Computed values

| Compound | Space group | System | Functional | Volume [Å³/atom] | experimental value |
|---|---|---|---|---|---|
| TiNiCu2Al8 | P422 | - | DFT (PBEsol) | 15.1 | - |
| lead zirconium titanium oxide Pb$_3$ZrTi$_2$O$_9$ | Cmm2 | +1.2% uniaxial deformation along [010] | DFT (PBE) | 14.2 | - |
| SnGe$_4$Se$_5$ | Cm | - | MACE-MPA-0 (machine-learned potential) | 24.6 | - |
| manganese copper hafnium fluoride MnCu$_2$Hf$_2$F$_{14}$ | P1 | - | PBE+U | 13.8 | - |
| tetragonal zirconium oxide | - | biaxially strained by +0.75% in the (110) plane | DFT (PBEsol) | 11.2 | unstrained ZrO2 (P42/nmc): volume = 11.16 Å³/atom (diffraction) |
| Hf3VAlSi3 | Pm | +3.6% axial strain in the [010] direction | PET-OMat-S (machine-learned potential) | 16.9 | - |
| tin silicide SnSi$_2$ | I-4m2 | biaxially strained by -2.25% in the (001) plane | DFT (PBEsol) | 23.8 | - |
| bismuth oxyselenide | I4/mmm | - | WC | 18.3 | volume = 18.49 Å³/atom (diffraction) |
| CuAu-ordered InGaSb$_2$ | - | - | DFT (PBE) | 33.0 | - |
| Pd2NiSi6 | Immm | - | MACE-MPA-0 (machine-learned potential) | 15.4 | - |
| InOCl | Fddd | - | SevenNet-0+D3(BJ) (machine-learned potential) | 16.2 | - |
| NaGdGa$_6$ intermetallic | P4/mmm | biaxially strained by -4.5% in the (110) plane | DFT (PBE) | 18.8 | - |
| indium gold oxide InAuO | P-42m | at a pressure of 4 GPa | SevenNet-l3i5 (machine-learned potential) | 18.3 | - |
| lithium tantalum niobium oxide Li$_2$TaNbO$_6$ | Fm-3m | - | r2SCAN meta-GGA | 12.2 | - |
| cobalt hafnium zirconium silicide Co$_4$HfZrSi$_4$ | C2/m | biaxially strained by -1% in the (010) plane | MACE-MPA-0 (machine-learned potential) | 13.4 | - |
| GaAl$_2$AsSb$_2$ | Imm2 | at a pressure of 1.5 GPa | r2SCAN meta-GGA | 26.4 | - |